C6H18Cl4P2W (P21/c): theory against experiment

Volume: calculated: r2SCAN+rVV10 11.51 Å³/atom | lab: 11.71 Å³/atom (100 K, diffraction)